{"compound": "Sc3Ir2CoSn3", "space_group": "P-62m", "system": "Zr substituting for Sc, 1 in 9", "method": "PBEsol", "density of states within about 0.4 eV of the Fermi energy [states/eV per atom]": 0.566, "net spin magnetisation per cell [Bohr magnetons]": 0.000, "highest spin moment of any atom [Bohr magnetons]": 0.000}
{"compound": "Y3TaPt12", "space_group": "P4/mmm", "system": "neutral Pt-on-Y antisite (site 2 of 2), 32-atom cell", "method": "optB88-vdW", "density of states within about 0.4 eV of the Fermi energy [states/eV per atom]": 0.632}
{"compound": "Ba2Ga3Si", "space_group": "P-6m2", "system": "Cu substituting for Si, 1 in 4", "method": "r²SCAN+SOC", "density of states within about 0.4 eV of the Fermi energy [states/eV per atom]": 0.535}
{"compound": "La6BiSb3Te2", "space_group": "P-1", "method": "r2SCAN", "density of states within about 0.4 eV of the Fermi energy [states/eV per atom]": 0.378}
{"compound": "RhNi2Al3", "space_group": "P4/mmm", "system": "silver substituting for nickel (AgNi), 1 out of 8", "method": "HSE06", "density of states within about 0.4 eV of the Fermi energy [states/eV per atom]": 0.249}
{"compound": "ScHfIrRh", "space_group": "F-43m", "system": "neutral Rh vacancy, 32-atom cell", "method": "PBEsol", "density of states within about 0.4 eV of the Fermi energy [states/eV per atom]": 0.563}
{"compound": "Ge2Si3C3", "space_group": "Amm2", "system": "neutral germanium interstitial (Ge_i), supercell size: 32 atoms", "method": "SOGGA", "density of states within about 0.4 eV of the Fermi energy [states/eV per atom]": 0.174}
{"compound": "Hf4ZnGa", "space_group": "P4/mcc", "method": "r²SCAN+SOC", "density of states within about 0.4 eV of the Fermi energy [states/eV per atom]": 1.035}
{"compound": "Ti4SnBiN2", "space_group": "P-6m2", "method": "r2SCAN", "density of states within about 0.4 eV of the Fermi energy [states/eV per atom]": 0.565}
{"compound": "CdSn4Te5", "space_group": "I4/mmm", "system": "neutral cadmium on the tellurium site (CdTe) (next to 4 Cd and 2 Sn), supercell size: 50 atoms", "method": "HSE06", "density of states within about 0.4 eV of the Fermi energy [states/eV per atom]": 0.162}
{"compound": "Co2Ag3Al2", "space_group": "P-1", "method": "PBEsol", "density of states within about 0.4 eV of the Fermi energy [states/eV per atom]": 0.756}
{"compound": "BaMgAu2Ga", "space_group": "I-4m2", "system": "neutral gold monovacancy (VAu), supercell size: 25 atoms", "method": "optB88-vdW", "density of states within about 0.4 eV of the Fermi energy [states/eV per atom]": 0.534}
{"compound": "PtPd2In", "space_group": "P4/mmm", "method": "AM05", "density of states within about 0.4 eV of the Fermi energy [states/eV per atom]": 0.777}
{"compound": "trigonal BaSi2", "space_group": "P-3m1", "system": "neutral C interstitial, 27-atom cell", "method": "TM", "density of states within about 0.4 eV of the Fermi energy [states/eV per atom]": 0.371}
{"compound": "cubic Laves phase EuPt2", "measured": "ordered moment = 7 μB (single crystal, for Eu, magnetization)", "method": "r2SCAN", "density of states within about 0.4 eV of the Fermi energy [states/eV per atom]": 2.404, "electron spin polarization in an energy window around EF [%]": 79.23, "highest spin moment of any atom [Bohr magnetons]": 6.896}
{"compound": "RhCu5", "space_group": "R32", "system": "neutral rhodium monovacancy (VRh), supercell size: 24 atoms", "method": "PBEsol", "density of states within about 0.4 eV of the Fermi energy [states/eV per atom]": 0.480}
{"compound": "Ni4Ga3Ge", "space_group": "R3", "system": "neutral germanium on the nickel site (GeNi) (next to 6 Ga, 1 Ge and 6 Ni), supercell size: 32 atoms", "method": "PBEsol", "density of states within about 0.4 eV of the Fermi energy [states/eV per atom]": 0.351}
{"compound": "Zr3Nb3C2N4", "space_group": "P4mm", "method": "r2SCAN", "density of states within about 0.4 eV of the Fermi energy [states/eV per atom]": 0.346}
{"compound": "WMoSeTe3", "space_group": "Pm", "system": "bismuth substituting for tellurium (BiTe) (site 3 of 6), Bi doping level: 16.7%", "method": "r²SCAN+D3(BJ)", "density of states within about 0.4 eV of the Fermi energy [states/eV per atom]": 0.396}
{"compound": "Hf12Al3Sn", "space_group": "P4/mmm", "method": "PBEsol", "density of states within about 0.4 eV of the Fermi energy [states/eV per atom]": 0.826}
{"compound": "WC-type MoC", "method": "LDA", "density of states within about 0.4 eV of the Fermi energy [states/eV per atom]": 0.237}
{"compound": "Sc6Zn2CS", "space_group": "C2/m", "method": "vdW-DF3-opt2", "density of states within about 0.4 eV of the Fermi energy [states/eV per atom]": 0.886}
{"compound": "YPdAu4", "space_group": "R3m", "method": "HSE06", "density of states within about 0.4 eV of the Fermi energy [states/eV per atom]": 0.381}
{"compound": "Mo7Ag", "space_group": "P4/mmm", "system": "neutral silver on the molybdenum site (AgMo) (site 3 of 3), supercell size: 32 atoms", "method": "HSE06", "density of states within about 0.4 eV of the Fermi energy [states/eV per atom]": 0.646}